Compound, Symmetry, System, Theory, Remark, Result, measured
rock-salt strontium sulfide, -, uniaxial [001] strain of +2%, HSE03, -, calculated band gap 3.3 eV, unstrained SrS (Fm-3m): band gap = 4.1 eV
CrMnO4, Cmmm, +0.8% uniaxial strain along [001], DFT-PBE, -, magnetic moment 0.2 μB/atom, "unstrained Mn0.5Cr0.5O2 (alloy, orthorhombically distorted rutile, CaCl2 type, Pnnm): saturation moment per atom = 0.107 μB"
zinc-blende copper(I) chloride, -, uniaxial [001] strain of -1%, DFT-PBEsol, without LO-TO splitting, highest zone-center phonon 170 cm-1, "unstrained CuCl (F-43m): highest zone-centre phonon = 173 cm⁻¹ (single crystal, 80 K, Raman)"
HfMo₃N₄, No. 164, -, SevenNet-0 (machine-learned potential), -, formation energy -0.7 eV/atom, -
SbNO, No. 14, -, DFT-PBE, doubtful, density of states within about 0.4 eV of the Fermi level 0.096 states/eV per atom, -
HfTa₃Al₂C₂, No. 156, -, DFT-PBE, -, density of states within about 0.2 eV of the Fermi level 0.333 states/eV per atom, -
Zn₅Ga, No. 187, uniaxial [1-100] strain of -3%, DFT-PBEsol, doubtful, energy relative to the unstrained cell 2.504 meV/atom, -
ordered Ba₀.₅Sr₀.₅F₂, No. 123, -, DFT-PBE, -, static dielectric constant 9, -
rock-salt TiN, Fm-3m, at 12 GPa, DFT-PBEsol, -, "density of states within about 0.2 eV of the Fermi level 0.381 states/eV per atom; mean Fermi velocity 7.661 10⁵ m/s; Drude plasma energy (mean over directions) 8.169 eV; resistivity times mean free path, ρλ (mean over directions) 5.817 10⁻¹⁶ Ω m²", TiN (Fm-3m) at ambient pressure: plasma energy = 7 eV
WAg, No. 65, -, DFT-PBE, -, volume 17 Å³/atom, -
Li₂ThN₂, No. 147, external pressure of 3 GPa, DFT-r2SCAN, -, lowest optical phonon at the zone centre (negative if imaginary) 24.41 cm⁻¹; mean electronic relative permittivity 6.327; long-wavelength refractive index (mean over directions) 2.515; birefringence (extraordinary less ordinary index) -0.372, -
ordered Hf₀.₅Zr₀.₅Br₄, No. 3, -, PBE+D3(BJ), -, mean distance from the Br site to its first shell of neighbours 2.647 Å, -
Hf2VSiO8, P-4m2, at 1.5 GPa, DFT-PBE, -, largest spin moment on one atom 1.010 μB, -
Ti₂MoVSi₄, No. 25, -, DFT-PBE, -, formation energy -0.4 eV/atom, -
ordered Mg₀.₅Zn₀.₅O, No. 166, -, DFT (LDA), doubtful, hole mass (harmonic mean over directions) 1.153 m_e, -
Pt₂OTe, -, atomically thin sheet, DFT-r2SCAN, doubtful, work function 4.7 eV, -
Ni2TlSe2, I4/mmm, -, DFT-PBE, -, volume 21 Å³/atom, volume = 20.28 Å³/atom (diffraction)
Ta₃Zr₃Sb₂, No. 25, -, DFT-PBE, -, volume 20 Å³/atom, -
ordered Hf₀.₂₅Zr₀.₅Ti₀.₂₅N, No. 25, -2% (001) biaxial strain, DFT-r2SCAN, -, volume 11 Å³/atom, -
Tl9Sb2AsS9, P3m1, +2% biaxial strain in the (11-20) plane, RPBE, -, electron effective mass 0.66 m_e, -
cubic titanium disulfide, No. 227, +1.5% (001) biaxial strain, DFT-PBEsol, -, "energy relative to the unstrained cell 1.568 meV/atom; mean in-plane stress, positive in tension 1.207 GPa", -
WHf2SiO8, P3m1, -, rev-vdW-DF2, -, density of states within about 0.4 eV of the Fermi level 0.393 states/eV per atom, -
Fe7Pd, Im-3m, -, MACE-MPA-0 (machine-learned potential), without LO-TO splitting, highest zone-center phonon 273 cm-1, -
Si₅C, No. 119, "+2% [001] uniaxial strain, lateral dimensions fixed", revTPSS, -, density of states within about 0.2 eV of the Fermi level 0.058 states/eV per atom, -